Computed values

At the PBE+D3 level, PdH (Fm-3m) shows a volume of 8.5 Å³ per atom. Experiment gives PdH (Fm-3m) a volume of 8.52 Å³/atom (diffraction).